{"formula": "Mg3Ga2O6", "sg": "R3m, #160", "xc": "MACE-MPA-0 (machine-learned potential)", "remark": "without LO-TO splitting", "highest zone-center phonon [cm-1]": 615}
{"formula": "Ta5WCo4", "sg": "P4/mmm, #123", "xc": "MACE-MPA-0 (machine-learned potential)", "remark": "without LO-TO splitting", "highest zone-center phonon [cm-1]": 164}
{"formula": "IrRu4Ag", "sg": "P3m1, #156", "xc": "PBEsol", "remark": "without LO-TO splitting", "highest zone-center phonon [cm-1]": 274}
{"formula": "TaNbFe", "sg": "Fmmm, #69", "xc": "SevenNet-l3i5 (machine-learned potential)", "remark": "without LO-TO splitting", "highest zone-center phonon [cm-1]": 211}
{"formula": "TaNb2VN4", "sg": "Pmm2, #25", "case": "+1% biaxial strain in the (001) plane", "xc": "r2SCAN", "remark": "without LO-TO splitting", "highest zone-center phonon [cm-1]": 644}
{"formula": "ZrNbSi2P2", "sg": "P4mm, #99", "xc": "PBEsol", "remark": "without LO-TO splitting", "highest zone-center phonon [cm-1]": 428}
{"formula": "Ti2MnRh2PdGa2", "sg": "P-4m2", "xc": "PET-OMat-S (machine-learned potential)", "remark": "without LO-TO splitting", "highest zone-center phonon [cm-1]": 297}
{"formula": "B3AlAs4", "sg": "Amm2, #38", "xc": "r2SCAN", "remark": "without LO-TO splitting", "highest zone-center phonon [cm-1]": 677}
{"formula": "CsRb3P2I10", "sg": "Pmm2, #25", "xc": "PBEsol", "remark": "without LO-TO splitting", "highest zone-center phonon [cm-1]": 327}
{"formula": "Ru6Al5Si", "sg": "Cmmm, #65", "xc": "r2SCAN", "remark": "without LO-TO splitting", "highest zone-center phonon [cm-1]": 361}
{"formula": "half-Heusler YNiBi", "sg": "F-43m", "case": "+1% biaxial strain in the (001) plane", "xc": "r2SCAN", "remark": "without LO-TO splitting", "highest zone-center phonon [cm-1]": 178}
{"formula": "LaGa2", "sg": "P6/mmm, #191", "case": "-1% uniaxial strain along [1-100]", "xc": "r2SCAN", "remark": "without LO-TO splitting", "highest zone-center phonon [cm-1]": 251}
{"formula": "SrAg3", "sg": "R-3m", "xc": "PET-OMat-S (machine-learned potential)", "remark": "without LO-TO splitting", "highest zone-center phonon [cm-1]": 145}
{"formula": "ordered In0.5Ga0.5P", "sg": "P3m1, #156", "xc": "vdW-DF2", "remark": "without LO-TO splitting", "highest zone-center phonon [cm-1]": 311, "measured": "In0.5Ga0.5P (alloy, F-43m): highest zone-centre phonon = 372 cm⁻¹ (infrared transmission)"}
{"formula": "HfMo2VO8", "sg": "C222, #21", "xc": "PET-OMat-S (machine-learned potential)", "remark": "not the ground state; without LO-TO splitting", "highest zone-center phonon [cm-1]": 751}
{"formula": "AgBGe4N4", "sg": "P-43m", "xc": "PBEsol+D3(BJ)", "remark": "without LO-TO splitting", "highest zone-center phonon [cm-1]": 1071}